monoclinic Na4LiSbO5 (Cm) by r2SCAN50 → theoretical band gap 6.78 eV
orthorhombic W4Mo4Cr (Fmmm), (010) facet, 18.7 Å film by HSE06 → theoretical band gap 0.00 eV
cubic CaY2O4 (Fd-3m) by r2SCAN → theoretical band gap 4.81 eV
tetragonal Nb5W4Al (P4/mmm) by PBEsol → theoretical band gap 0.00 eV
monoclinic MgBeGe2P4 (C2) by mBJ → theoretical band gap 1.96 eV
FrNa2Bi, slab model of the (010) surface, about 8 Å thick (on the ordered crystal's own axes), with Li for the outermost Na by HSE06 → theoretical band gap 0.85 eV
hexagonal V4InC2Sb (P-6m2), (11-20) facet, 4.6 Å film by HSE06 → theoretical band gap 0.00 eV
Ba2MgAu, slab model of the (110) surface, about 8 Å thick (on the ordered crystal's own axes), with Ni for the outermost Au by HSE06 → theoretical band gap 0.00 eV
tetragonal Ti4NiBi2 (I4/mcm) by HSE06 → theoretical band gap 0.00 eV
tetragonal CaPtAl (P4/nmm), (100) facet, 8.4 Å film by HSE06 → theoretical band gap 0.00 eV
Ru4Ni3, slab model of the (100) surface, about 8 Å thick ({221} on the underlying cubic axes) by HSE06 → theoretical band gap 0.00 eV
orthorhombic barium peroxide (BaO2) (Pnma) by DD-RSH-CAM → theoretical band gap 6.25 eV
CoPd (P-3m1) by HSE06 → theoretical band gap 0.00 eV; vs observed: Pd0.5Co0.5 (alloy): band gap 0 eV (metallic, no gap)
monoclinic Tl2ReCl2Br4 (C2/m), (110) facet, 11.5 Å film by r2SCAN+rVV10 (remark: not the ground state) → theoretical band gap 1.36 eV
triclinic ordered CdSi0.75Ge0.25PAs (P1) by HSE06 → theoretical band gap 1.77 eV
Cs2PdH2 (Pnnm), (001) surface, 8.1 Å film by HISS+SOC → theoretical band gap 2.20 eV
monoclinic Ni2AlB2 (P2/m) by SOGGA → theoretical band gap 0.00 eV
orthorhombic InAlBSb3 (Imm2), (010) facet, 4.2 Å film by HISS → theoretical band gap 1.25 eV
tetragonal MgAg2SiS4 (I-42m), (100) facet, 8.2 Å film by HSE06 → theoretical band gap 1.56 eV
tetragonal ordered Mg0.2Hg0.8S0.2Te0.8 (I-4m2) by N12-SX → theoretical band gap 0.47 eV
tetragonal U2Ni2Sn (P4/mbm), (100) facet, 6.7 Å film by HSE06 → theoretical band gap 0.00 eV; vs observed: bulk U2Ni2Sn (P4/mbm): band gap 0 eV (a metal, no gap)
YNiGe3 (Cmmm), (100) surface, 6.1 Å film by PBEsol → theoretical band gap 0.00 eV; vs observed: bulk YNiGe3 (Cmmm): band gap 0 eV (a metal, no gap)
columbite titanium dioxide by r2SCAN → theoretical band gap 3.05 eV; vs observed: TiO2 (Pbcn): band gap 3.18 eV (powder, nanostructure, valence-loss EELS and UV-VIS diffuse reflectance)
orthorhombic TaW3Mo4Ru4Pt4 (Immm) by HISS → theoretical band gap 0.00 eV